First-principles data

DFT-PBEsol predicts that La2CoHfO6 (P4/mmm) has a magnetic moment of 0.0 μB/atom.

rev-vdW-DF2 predicts that MnPSe3 (C2/m) (on the lattice of MnPTe3) has a magnetic moment of 0.0 μB/atom.

SevenNet-0 (machine-learned potential) predicts that monoclinic Pd2NiPtGe4 (Pm) (-2.4% biaxial strain in the (001) plane) has an energy relative to the unstrained cell of 6.526 meV/atom and a mean in-plane stress, positive in tension of -2.738 GPa.

WC predicts that tetragonal Sr2TiNbO6 (P4/mmm) has a volume of 12 Å³/atom.

PBE+D3(BJ) predicts that rhombohedral BiSbSTe2 (R3m) (+2% biaxial strain in the (0001) plane) has a strain normal to the (0001) plane of -2.303 %.

DFT-PBE predicts that trigonal TaNbC (P3m1) (-3% uniaxial strain along [0001]) has a volume of 14 Å³/atom.

HSE06@PBE predicts that rhombohedral Cs2LiInCl6 (R-3m) (-0.8% biaxial strain in the (0001) plane) has a theoretical band gap of 4.7 eV.

DFT-r2SCAN gives cubic Cs2PbF6 (Fm-3m) (at 1 GPa) (remark: doubtful) a hole mass (harmonic mean over directions) of 5.217 m_e.

r2SCAN+D3(BJ) predicts that trigonal Mo2SSe3 (P3m1) (+2% biaxial strain in the (0001) plane) has a theoretical band gap of 0.5 eV.

DFT-PBE predicts that orthorhombic Ru3Ni (Cmc2_1) has a theoretical band gap of 0.0 eV.

DFT-PBEsol gives monoclinic WMo3 (P2/m) (-0.75% biaxial strain in the (001) plane) a longest distance from Mo to its first shell of neighbours of 2.736 Å and a strain normal to the (001) plane of 0.683 %.

MACE-MPA-0 (machine-learned potential) predicts that orthorhombic Pt3Zn5 (Pmm2) (+1.5% biaxial strain in the (001) plane, other dimensions held) has an energy relative to the unstrained cell of 5.501 meV/atom and a mean in-plane stress, positive in tension of 3.795 GPa.

SevenNet-l3i5 (machine-learned potential) predicts that RbLiTa2O6 (R32) has a formation energy of -2.6 eV/atom.

Experiment gives PtGe2 (Pnnm) a = 5.779, b = 6.197, c = 2.914 Å (diffraction, on the paper's own axes). DFT-PBE gives orthorhombic PtGe2 (Pnnm) (-0.5% biaxial strain in the (100) plane) a lattice constant a of 5.858 Å, a lattice constant b of 6.250 Å, a lattice constant c of 2.965 Å, a density of 10.41 g/cm³, a mean distance to the nearest neighbour of 2.528 Å and a shortest distance from Pt to its first shell of neighbours of 2.528 Å.

Experimentally, Si0.5Ge0.5 (alloy, amorphous) has an optical gap of 1.45 eV (film, hydrogenated a-Si,Ge:H, about 50 at.% Ge, glow discharge, Tauc plot). DFT-PBE gives rhombohedral SiGe (R3) a theoretical band gap of 0.4 eV.

When SnO2 (rutile, P42/mnm) is measured, the formation enthalpy is -2.006 eV/atom. DFT-PBE predicts that pyrite-type SnO2 (Pa-3) has a formation energy of -1.5 eV/atom.

DFT-HSE06 predicts that tetragonal CdHgBr4 (P-4m2) (+1% biaxial strain in the (001) plane) has a theoretical smallest direct gap of 2.618 eV.

GFN1-xTB (tight binding) gives rhombohedral GeSi7 (R3m) (-0.75% biaxial strain in the (0001) plane) a hole mass (harmonic mean over directions) of 0.289 m_e, an energy relative to the unstrained cell of 1.402 meV/atom and a mean in-plane stress, positive in tension of -1.366 GPa.

MACE-MPA-0 (machine-learned potential) predicts that Cd2MnSiO6 (Fm-3m) (remark: not the ground state) has a longitudinal speed of sound in a polycrystal of 6.321 km/s, a transverse speed of sound in a polycrystal of 3.260 km/s and an elastic Debye temperature of 501.0 K.

SevenNet-l3i5 (machine-learned potential) gives orthorhombic InAgO (Cmme) (remark: doubtful: it relaxed to a cell whose proportions differ from the given one's by over 8%) a shear modulus (Hill average) of 9.05 GPa, a Young's modulus (Hill average) of 25.54 GPa and a highest zone-centre vibration of the computed cell of 430.6 cm⁻¹.

MACE-MPA-0 (machine-learned potential) predicts that orthorhombic Pb3HfSn2O9 (Cmmm) (remark: without LO-TO splitting) has a highest zone-center phonon of 746 cm-1.

PBE+D3(BJ) predicts that nevskite (BiSe) (-1.5% biaxial strain in the (0001) plane) (remark: doubtful) has an energy relative to the unstrained cell of 3.227 meV/atom.

MACE-MPA-0 (machine-learned potential) predicts that cubic LiAgO (F-43m) (remark: without LO-TO splitting) has a highest zone-center phonon of 256 cm-1.

LAK predicts that beta-Fe2PO5 (at 10 GPa) has a magnetic moment of 0.0 μB/atom.

Experiment gives HgTe (sphalerite, F-43m) a density of 8.0855 g/cm³ (298 K, X-ray density). DFT-PBE predicts that trigonal HgTe (P3_221) has a lattice constant c of 10.41 Å, a density of 8.085 g/cm³ and a mean distance to the nearest neighbour of 2.745 Å.

DFT-PBEsol gives orthorhombic RuNbO4 (Cmmm) (+1% biaxial strain in the (001) plane) a lattice constant a of 6.562 Å, a lattice constant b of 6.665 Å, a lattice constant c of 3.046 Å, a density of 6.432 g/cm³, a mean distance to the nearest neighbour of 1.998 Å and a shortest distance from Nb to its first shell of neighbours of 1.990 Å.

HSE06@PBE gives monoclinic Pb2SeSO6 (Pm) (+2% biaxial strain in the (010) plane, other dimensions held) a theoretical band gap of 4.1 eV.

DFT-PBE predicts that trigonal VSiC2 (P3m1) (spins alternating (0001) planes) has a volume of 11 Å³/atom.

optB86b-vdW predicts that wurtzite LiCl has an energy relative to the rocksalt structure of 15.56 meV/atom.

rev-vdW-DF2 predicts that monoclinic MoVSn2Se8 (P2/m) (at 4 GPa) has a longest distance from V to its first shell of neighbours of 2.497 Å and a change in volume of -7.438 %.

In experiments on unstrained CaIrO3 (post-perovskite, Cmcm), the band gap is 0.34 eV (resistivity). DFT (LDA) predicts that post-perovskite CaIrO3 (+1% biaxial strain in the (001) plane) has a theoretical band gap of 0.0 eV.

Experimentally, GaN (P63mc) has a formation enthalpy of -100 kJ/mol. PET-OMAD-S (machine-learned potential) gives zinc blende GaN (F-43m) a formation energy of -0.6 eV/atom.